CuPt-type InGaP2, (11-20)-oriented surface, film 4.0 angstroms in thickness
functional: r²SCAN
ionization potential: 5.75 eV

wurtzite AlSb (space group P63mc), (11-20) surface, 6.5 Å film
functional: PBEsol
electron affinity (EA): 4.50 eV
expt.: AlSb (cubic, F-43m): electron affinity = 3.6 eV

monoclinic LiCuO2 (space group #12), (100)-oriented surface, film 10.0 angstroms in thickness
functional: PBEsol
E_surf: 0.25 J m⁻²

BN (space group P-6m2), neutral B interstitial, 48-atom cell, N-rich
functional: rVV10
ΔEf: 8.69 eV

wurtzite AlAs (space group #186), (10-10)-oriented surface, film 13.9 angstroms in thickness
functional: PBEsol
ionization potential: 5.36 eV
expt.: AlAs (F-43m): ionisation energy = 6 eV

monoclinic Pb6SeS5 (space group #12)
functional: PBE
unit-cell edge length a: 7.401 Å
b: 12.82 Å
length of lattice vector c: 7.402 Å
∠(a, c) of the conventional cell: 109.5 °

MgInAlO4 (space group R3m), (11-20) surface, 4.9 Å film
functional: PBEsol
ionization potential: 5.65 eV

monoclinic Ba2SrTi3O9 (space group #6)
functional: r²SCAN
calculated width of the largest electronic gap close to EF: 2.458 eV
calculated gap between the highest occupied and lowest unoccupied levels: 2.458 eV

Au
functional: r²SCAN
D(E) averaged from about 0.4 eV below to about 0.4 eV above EF: 0.304 states/eV per atom
Hill shear modulus: 18.23 GPa
Young's modulus E in the Hill approximation: 52.61 GPa
elastic stiffness constant C11: 168.0 GPa
elastic stiffness constant C12: 146.4 GPa
elastic stiffness constant C44: 25.93 GPa
expt.: shear modulus = 28.5 GPa (fcc), Young's modulus = 78 GPa (fcc), C11 = 192.9 GPa (single crystal), C12 = 157 GPa (single crystal, 298 K, adiabatic), C44 = 42 GPa (cubic, single crystal, 296.5 K)

rhombohedral KNbO3 (space group #160), W incorporated on the Nb sublattice (W(Nb)), 1-in-7 replacement
functional: LDA
remark: doubtful: it includes the strain energy of another functional's geometry
substitutional energy: 1.69 eV

trigonal BeBr2 (space group #152), Au incorporated on the Be sublattice (Au(Be)), 1-in-9 replacement
functional: PBE
unit-cell edge length a: 6.290 Å
length of lattice vector c: 7.204 Å
average nearest-neighbor distance at the 4-coordinate dopant site: 2.652 Å
relative change in volume per atom: 3.205 %

GeSb2SeTe3 (space group R3m)
functional: rev-vdW-DF2
calculated minimum direct band gap: 0.370 eV

rhombohedral Cd5SSe2Te2 (space group #160)
functional: PET-OMAD-S+D3(BJ) (machine-learned potential)
Hill shear modulus: 13.33 GPa
Young's modulus E in the Hill approximation: 36.83 GPa
elastic stiffness constant C11: 75.01 GPa
elastic stiffness constant C12: 42.10 GPa
elastic stiffness constant C13: 37.66 GPa
elastic stiffness constant C33: 82.07 GPa

IrCu3Al5 (space group Imm2)
functional: PET-OMat-S (machine-learned potential)
remark: without LO-TO splitting
ω_max(Γ): 351 1/cm

orthorhombic GeSiO4 (space group #65), (010)-oriented surface, film 15.3 angstroms in thickness
functional: r2SCAN+rVV10
calculated band-gap energy: 2.69 eV

Si2CGe (space group R3m), (11-20) surface, 6.8 Å film
functional: PBEsol
average distance from each atom to its closest neighbor: 2.053 Å
slab thickness between the outermost nuclei: 6.857 Å
closest atom–atom distance: 1.795 Å

TaNbAsP (space group Imm2), (100) surface, 8.3 Å film
functional: PBE
calculated band-gap energy: 0.00 eV

tetragonal ScInN2 (space group #123), (110)-oriented surface, film 9.1 angstroms in thickness
functional: PBE
electron affinity (EA): 3.64 eV

AgCuZn (space group Imma)
functional: SCAN
D(E) averaged from about 0.4 eV below to about 0.4 eV above EF: 0.325 states/eV per atom

GaAl3P3As (space group R3m), neutral P vacancy (next to 4 Al), 32-atom cell, from the pure elements
functional: PET-OMat-S (machine-learned potential)
ΔEf: 3.89 eV

tetragonal Al5P2As3 (space group #119), (100)-oriented surface, film 5.9 angstroms in thickness
functional: LDA
calculated band-gap energy: 0.32 eV

α-cristobalite SiO2
functional: MACE-MPA-0 (machine-learned potential)
ΔHf: -2.98 eV per atom
expt.: formation enthalpy = -906.9 kJ/mol (α-cristobalite, 298 K)

NaCoF4 (space group Cmmm), (010) surface, 10.7 Å film
functional: PBEsol+U
electron affinity (EA): 6.41 eV

CaCo2Ge2 (space group I4/mmm), (101) surface, 11.1 Å film
functional: PBE
average distance from each atom to its closest neighbor: 2.407 Å
slab thickness between the outermost nuclei: 10.47 Å
closest atom–atom distance: 2.192 Å

trigonal SnSiC2 (space group #156), (11-20)-oriented surface, film 5.0 angstroms in thickness
functional: PBE
E_surf: 1.72 J m⁻²

zinc-blende GaP (space group F-43m), Ge substituting for Ga, 25% Ge
functional: PBEsol
calculated width of the largest electronic gap close to EF: 0.438 eV
calculated gap between the highest occupied and lowest unoccupied levels: 0.000 eV
expt.: undoped GaP (zinc blende, F-43m): band gap = 2.34 eV (10 K)

trigonal HfPt2SeTe5 (space group #156), Bi incorporated on the Te sublattice (Bi(Te)) (site 4 of 5), 1-in-20 replacement
functional: PET-OMAD-S (machine-learned potential)
remark: doubtful: it includes the strain energy of another functional's geometry
substitutional energy: 0.09 eV

monoclinic Pb2Zr2Se5S (space group #6)
functional: rev-vdW-DF2
mass per unit volume: 6.329 g/cc
average distance from each atom to its closest neighbor: 2.702 Å
unit-cell edge length a: 6.660 Å
b: 3.848 Å
length of lattice vector c: 10.71 Å
∠(a, c) of the conventional cell: 101.9 °

trigonal Ga2PSb (space group #156), (11-20)-oriented surface, film 4.1 angstroms in thickness
functional: PBEsol
remark: doubtful: it includes the strain energy of another functional's geometry
E_surf: 0.47 J m⁻²

monoclinic Al2InGaP4 (space group #6)
functional: PBEsol
transverse elastic wave velocity in the polycrystal: 3.458 km/s
θD from elastic constants: 412.5 K

monoclinic RhSi (space group #14)
functional: RPBE
D(E) averaged from about 0.4 eV below to about 0.4 eV above EF: 0.155 states/eV per atom

cubic MgCdGa4O8 (space group #216), Sn incorporated on the Ga sublattice (Sn(Ga)), 12.5% Sn doping
functional: PBE
unit-cell edge length a: 8.728 Å
average nearest-neighbor distance at the 6-coordinate dopant site: 2.138 Å
relative change in volume per atom: 3.946 %